Task: estimate the GGA-PBEsol result for Ca2HfSb4Zr (P2/m).
Answer: DOS near EF (about ±0.4 eV) 0.274 states/eV per atom, Hill shear modulus 31.71 GPa, Hill-averaged Young's modulus 80.99 GPa, ν (Hill average) 0.277, longitudinal acoustic velocity (polycrystalline average) 3.996 km/s and aggregate shear-wave velocity VS 2.219 km/s

Q: What does evGW@r²SCAN give for AgGaSTe (Cc)?
A: The calculated energy gap is 1.8 eV.

Task: estimate the GGA-PBEsol result for InLiO4Zn2 (I-42m).
Answer: electron band mass 0.21 m₀

Task: estimate the r²SCAN result for BaFScSi (P4/nmm) (under biaxial strain of +0.75% in the (100) plane) (remark: without LO-TO splitting).
Answer: maximum zone-center phonon frequency (no LO-TO splitting) 316 cm⁻¹

Task: estimate the GGA-PBEsol result for H6IrKPb (P3m1).
Answer: average volume per atom 13 A^3/atom

Q: What does r²SCAN give for Au2CdSiTe4 (I-42m)?
A: The enthalpy of formation is -0.1 eV per atom.

Task: estimate the r²SCAN result for NaSbF6 (R-3) (on the lattice of NaBiF6).
Answer: electron band mass 0.91 m₀

Q: What does r²SCAN give for GeSi5 (I-4m2)?
A: The enthalpy of formation is 0.0 eV per atom.

Q: What does GGA-PBEsol give for GeO2 (Pbca) (on the lattice of TiO2)?
A: The calculated energy gap is 1.1 eV.
As measured, unstrained GeO2 (rutile, P42/mnm) has a band gap of 4.68 eV.

Q: What does HSE give for Al2AsSb (P3m1) (P = 0.5 GPa)?
A: The calculated energy gap is 1.0 eV.

Q: What does r²SCAN give for CoCuNiSn2 (P3m1) (under biaxial strain of +1% in the (11-20) plane)?
A: The minimum optical phonon frequency ω_min at the Γ point (imaginary modes negative) is 104.0 cm⁻¹.

Task: estimate the r²SCAN result for AgMo3 (Immm).
Answer: intrinsic resistivity at 300 K 36 uOhm cm

Q: What does GGA-PBEsol give for In2Al3As3P2 (R3m) (+0.5% biaxial strain in the (0001) plane) (remark: doubtful)?
A: The static dielectric constant ε0 is 13.

Q: What does HSE give for BeMnO4Zn2 (I-42m) (fixed MgBeZn2O4 cell)?
A: The minimum optical phonon frequency ω_min at the Γ point (imaginary modes negative) is 146.7 cm⁻¹.

Task: estimate the MS0 result for Mn2Sb2Sr (P-3m1) (remark: not the ground state; doubtful: it relaxed to a cell whose proportions differ from the given one's by over 8%).
Answer: average volume per atom 29 A^3/atom

Q: What does GGA-PBEsol give for MgN4SrTi2 (P4mm) (remark: doubtful)?
A: The electron band mass is 0.23 m₀.

Task: estimate the rVV10 result for Re3S2SeTe3 (Cm) (P = 6 GPa).
Answer: DOS near EF (about ±0.2 eV) 0.461 states/eV per atom

Task: estimate the r²SCAN result for CGe13 (I-4m2) (under biaxial strain of +1% in the (001) plane) (remark: without LO-TO splitting).
Answer: maximum zone-center phonon frequency (no LO-TO splitting) 456 cm⁻¹

Q: What does WC give for Al3Cu2Y (P6/mmm)?
A: The DOS near EF (about ±0.2 eV) is 0.266 states/eV per atom.

Task: estimate the r²SCAN result for As2BaNa2Sr (P-4m2).
Answer: minimum optical phonon frequency ω_min at the Γ point (imaginary modes negative) 61.20 cm⁻¹

Q: What does MACE-MPA-0 (machine-learned potential) give for Ag2BaP2 (I4/mmm)?
A: The average volume per atom is 21 A^3/atom.

Q: What does HSE give for Pb3ZnSeTe3 (Amm2)?
A: The average volume per atom is 33 A^3/atom.

Q: What does GGA-PBEsol give for Au2GeHgTe4 (I-42m) (remark: without LO-TO splitting)?
A: The maximum zone-center phonon frequency (no LO-TO splitting) is 202 cm⁻¹.

Task: estimate the GGA-PBEsol result for Br6CdKSb (P312) (remark: doubtful).
Answer: electron band mass 0.95 m₀

Task: estimate the HSE result for AuNi5Sn2 (I4/mmm) (remark: doubtful: the average over energy may be far from the value at the Fermi level itself, and can even change the other way).
Answer: DOS near EF (about ±0.2 eV) 0.344 states/eV per atom

Q: What does r²SCAN give for monoclinic fergusonite LuNbO4 (+0.8% uniaxial strain parallel to [100])?
A: The minimum optical phonon frequency ω_min at the Γ point (imaginary modes negative) is 113.3 cm⁻¹, the orientationally averaged electronic relative permittivity εr,∞ is 4.610 and the zero-frequency electronic refractive index (directional average) is 2.147.

Task: estimate the r²SCAN result for HgMgS2 (R-3m).
Answer: electron band mass 0.29 m₀

Task: estimate the GGA-PBEsol result for Al2BLaRu2 (P4/mmm).
Answer: average volume per atom 16 A^3/atom
In the lab, it shows a volume of 16.73 Å³/atom (295 K, diffraction).

Q: What does r²SCAN give for Ba2Br5 (Ibam) (under biaxial strain of -2.25% in the (001) plane)?
A: The calculated energy gap is 0.0 eV.

Q: What does GGA-PBEsol give for Cr7V3W2 (Immm)?
A: The longitudinal acoustic velocity (polycrystalline average) is 6.529 km/s, the aggregate shear-wave velocity VS is 3.430 km/s and the ΘD (elastic) is 494.1 K.

Q: What does r²SCAN give for AlGa2Sb3 (I-4m2) (+2.4% uniaxial strain parallel to [100])?
A: The strain energy is 4.307 meV per atom and the σ (uniaxial, tension positive) is 1.978 GPa.

Task: estimate the r²SCAN+D3(BJ) result for Br6Ca2Pb (C2/m) (under biaxial strain of +1.2% in the (001) plane).
Answer: strain energy 0.883 meV per atom and ⟨σ∥⟩ (tension positive) 0.347 GPa